We ran RPBE on Sc3TiN4 (Pm-3m, no. 221) (in the YSc3N4 lattice) and found that its DOS within ~0.2 eV of E_F is 0.206 states/eV per atom and its maximum site-projected spin moment is 0.000 μB. We ran PBEsol on YRh2Ge2 (I4/mmm, no. 139) and found that its DOS within ~0.2 eV of E_F is 0.472 states/eV per atom, its direction-averaged Drude plasma frequency is 4.100 eV, its ħω_p,ab is 3.384 eV, its c-axis Drude plasma frequency is 5.246 eV, its direction-averaged ρλ is 15.94 10⁻¹⁶ Ω m² and its ρλ perpendicular to the c-axis is 20.83 10⁻¹⁶ Ω m². When Ti4MoN5 (R-3m, no. 166) is calculated with PBE, the DOS within ~0.2 eV of E_F is 0.419 states/eV per atom. When TaMoSSe3 (P3m1) (+0.5% biaxial strain in the (0001) plane) is calculated with PBE+D3(BJ), the DOS within ~0.2 eV of E_F is 0.442 states/eV per atom, the total energy per atom referenced to zero strain is 0.615 meV per atom and the average in-plane stress (tensile positive) is 1.122 GPa. When Ti2AlN3 (P-3m1) (at 8 GPa) is calculated with r²SCAN, the DOS within ~0.2 eV of E_F is 0.248 states/eV per atom. We ran r²SCAN on PtCoOSe (R3m, no. 160) (+2.25% [1-100] uniaxial strain) (remark: doubtful) and found that its DOS within ~0.2 eV of E_F is 0.293 states/eV per atom. We ran PBEsol on FePdNi (Imm2, no. 44) (uniaxial strain ∥ [010]: -3%, transverse dimensions constant) and found that its DOS within ~0.2 eV of E_F is 0.702 states/eV per atom, its ⟨v_F⟩ is 3.762 10⁵ m/s, its electron spin polarization in an energy window around E_F is -53.71 %, its maximum site-projected spin moment is 2.818 μB, its total energy per atom referenced to zero strain is 9.542 meV per atom and its axial stress under uniaxial loading (tensile positive) is -8.313 GPa. When MgAl2 (P-3m1, no. 164) (in the CdAl2 lattice) is calculated with LDA (remark: doubtful), the DOS within ~0.2 eV of E_F is 0.354 states/eV per atom. We ran PW91 on simple cubic Si (P = 2.5 GPa) and found that its DOS within ~0.2 eV of E_F is 0.424 states/eV per atom and its ⟨v_F⟩ is 13.10 10⁵ m/s. We ran PBEsol on Ag2CuSn (Pmn21, no. 31) ((001) plane strained biaxially by -3.6%, remaining dimensions unchanged) and found that its DOS within ~0.2 eV of E_F is 0.240 states/eV per atom, its total energy per atom referenced to zero strain is 37.97 meV per atom and its average in-plane stress (tensile positive) is -10.77 GPa. When NiMgZn2 (P4/mmm, no. 123) is calculated with PBE, the DOS within ~0.2 eV of E_F is 0.404 states/eV per atom. We ran revTPSS on Sr2CoWS6 (Fm-3m) (at 8 GPa) (remark: doubtful) and found that its DOS within ~0.2 eV of E_F is 0.330 states/eV per atom and its electron spin polarization in an energy window around E_F is 51.60 %. We ran PBE on NiZn (P4/mmm) (on the lattice of PdZn) and found that its DOS within ~0.2 eV of E_F is 0.409 states/eV per atom, its ⟨v_F⟩ is 5.899 10⁵ m/s and its maximum site-projected spin moment is 0.000 μB. When HfRuN2 (P-6m2, no. 187) (in the HfZrN2 lattice) is calculated with PBEsol, the DOS within ~0.2 eV of E_F is 0.836 states/eV per atom. When a 2D sheet of NbO2 is calculated with PBE, the DOS within ~0.2 eV of E_F is 0.774 states/eV per atom. When Cu is calculated with LAK, the DOS within ~0.2 eV of E_F is 0.291 states/eV per atom and the ⟨v_F⟩ is 11.46 10⁵ m/s. When Au4NI (I-4m2, no. 119) is calculated with r²SCAN, the DOS within ~0.2 eV of E_F is 0.136 states/eV per atom. When NbW2CN2 (P3m1) is calculated with r²SCAN, the DOS within ~0.2 eV of E_F is 0.314 states/eV per atom. When Pb2CGe (P3m1, no. 156) is calculated with r²SCAN (remark: doubtful), the DOS within ~0.2 eV of E_F is 0.308 states/eV per atom and the ⟨v_F⟩ is 4.298 10⁵ m/s. We ran PBE on CoPb2TeO6 (Fm-3m) (+3% biaxial strain in the (001) plane, other dimensions held) (remark: not the ground state) and found that its DOS within ~0.2 eV of E_F is 0.591 states/eV per atom, its electron spin polarization in an energy window around E_F is -98.83 %, its maximum site-projected spin moment is 2.552 μB and its average in-plane stress (tensile positive) is 5.985 GPa. In the lab, unstrained CoPb2TeO6 (monoclinic ordered double perovskite, P21/c) shows an ordered moment of 2.43 μB (for Co, 5 K, neutron powder diffraction). We ran LDA on FeMn2Sn (Fm-3m, no. 225) and found that its DOS within ~0.2 eV of E_F is 0.785 states/eV per atom, its ⟨v_F⟩ is 2.653 10⁵ m/s, its electron spin polarization in an energy window around E_F is -6.16 % and its maximum site-projected spin moment is 2.653 μB. When CrFeHgZn (P4mm, no. 99) is calculated with PBEsol (remark: not the ground state), the DOS within ~0.2 eV of E_F is 0.816 states/eV per atom, the ⟨v_F⟩ is 2.027 10⁵ m/s, the electron spin polarization in an energy window around E_F is -53.30 % and the maximum site-projected spin moment is 2.856 μB. We ran AM05 on Zr3N (P6322, no. 182) (in the Zr3C lattice) and found that its DOS within ~0.2 eV of E_F is 0.630 states/eV per atom. We ran PBEsol on Hf2IrNi (P4/mmm) and found that its DOS within ~0.2 eV of E_F is 0.813 states/eV per atom and its ⟨v_F⟩ is 3.624 10⁵ m/s. We ran PBEsol on AuCuSn8 (C222, no. 21) (shear strain of +3% between the [100] and [001] directions) (remark: doubtful) and found that its DOS within ~0.2 eV of E_F is 0.455 states/eV per atom. We ran PBE on RhCoAl2 (P4/mmm, no. 123) and found that its DOS within ~0.2 eV of E_F is 0.380 states/eV per atom, its ⟨v_F⟩ is 3.731 10⁵ m/s, its Voigt–Reuss–Hill shear modulus is 96.63 GPa, its Young's modulus E in the Hill approximation is 247.2 GPa, its c11 is 329.4 GPa and its c12 is 83.33 GPa. We ran revPBE+D3(BJ) on K2CuGaH6 (Fm-3m) (at 3 GPa) and found that its DOS within ~0.2 eV of E_F is 0.107 states/eV per atom. We ran PBE on Lu2RuCoC2 (Pmmm, no. 47) and found that its DOS within ~0.2 eV of E_F is 0.547 states/eV per atom. We ran LDA on RhO2 (P42/mnm) (+2.25% uniaxial strain along [110], other dimensions held) and found that its DOS within ~0.2 eV of E_F is 0.598 states/eV per atom, its total energy per atom referenced to zero strain is 8.278 meV per atom and its axial stress under uniaxial loading (tensile positive) is 11.07 GPa. We ran PBE on CrFeCoSi (F-43m, no. 216) (P = 10 GPa) and found that its DOS within ~0.2 eV of E_F is 0.865 states/eV per atom, its ⟨v_F⟩ is 1.699 10⁵ m/s, its electron spin polarization in an energy window around E_F is 22.78 % and its maximum site-projected spin moment is 2.208 μB. When 1T-MoTe2 is calculated with optB88-vdW, the DOS within ~0.2 eV of E_F is 0.387 states/eV per atom. We ran PW91 on hcp Fe (remark: doubtful) and found that its DOS within ~0.2 eV of E_F is 1.282 states/eV per atom and its ⟨v_F⟩ is 3.567 10⁵ m/s.